r²SCAN+D4 gives half-Heusler TiCoSb (F-43m) a bulk modulus of 158 GPa.

vdW-DF3-opt2 gives Dy2O3 (Ia-3) a volume of 14.9 Å³/atom. Experimentally, it has a volume of 15.01 Å³/atom (diffraction).

r²SCAN gives 1T-ZrSe2 (P-3m1) a calculated least direct gap of 1.44 eV. In experiments on ZrSe2 (P-3m1), the smallest direct gap is 1.61 eV.

r²SCAN0 gives SrFe12O19 (P63/mmc) a magnetic moment of 0.62 μB/atom. Measurements on it find a saturation moment per atom of 0.644 μB (M-type hexagonal ferrite (magnetoplumbite), 0 K).

vdW-DF2 predicts that rocksalt RbI has a lattice constant a of 7.475 Å. As measured, it has a = 7.34 Å.

r²SCAN0 predicts that Cu3N (Pm-3m) has a calculated least direct gap of 2.46 eV. In experiments on Cu3N (Pm-3m), the smallest direct gap is 1.9 eV (direct Tauc gap, N-rich film sputtered in N2+Ar at 5.0 Pa, surface oxidised, transmission).

r²SCANh gives A15 Nb3Sn a volume of 18.5 Å³/atom. In the lab, it shows a volume of 18.49 Å³/atom (diffraction).

vdW-DF-cx predicts that bixbyite-type Tm2S3 has a lattice constant a of 12.408 Å. Experimentally, it has a = 12.489 Å (diffraction).

HSE06+D3 gives CrB-type ScSi a formation energy of -0.99 eV/atom.

HSEsol predicts that InCl3 (C2/m) has a volume of 28.7 Å³/atom.

B3LYP predicts that CeVO4 (I41/amd) has an isotropic shear modulus of 39.8 GPa, an isotropic Young's modulus of 107 GPa, an isotropic Poisson's ratio of 0.340, an elastic constant C11 of 191 GPa, an elastic constant C12 of 34.1 GPa and an elastic constant C13 of 74.7 GPa.

QSGW gives marcasite-type RuP2 (Pnnm) (on the r2SCAN structure) a calculated band gap of 0.97 eV. In experiments on it, the optical gap is 0.8 eV (300 K, direct).

PBEsol gives MgNb2O6 (Pbcn) a lattice constant a of 14.214 Å, a lattice constant b of 5.705 Å and a lattice constant c of 5.017 Å. In the lab, MgNb2O6 (Pbcn) shows a = 14.188, b = 5.7, c = 5.033 Å (diffraction, on the paper's own axes).

PBEsol+U gives rock-salt TmTe (Fm-3m) (4f electrons in the valence) (remark: of the electrons alone, at long wavelengths) a refractive index of 3.07 and a birefringence of 0.000.

PBE0 gives hcp Ti an elastic constant C33 of 256 GPa, an elastic constant C44 of 83.5 GPa and an elastic constant C66 of 82.7 GPa. As measured, it has a C33 of 181 GPa (hcp alpha, single crystal, ultrasonic), a C44 of 46.7 GPa (single crystal, 300 K) and a C66 of 35 GPa (hcp).

G₀W₀@r²SCAN predicts that KBaB5O9 (P21/c) (on the r2SCAN structure) has a calculated least direct gap of 8.24 eV.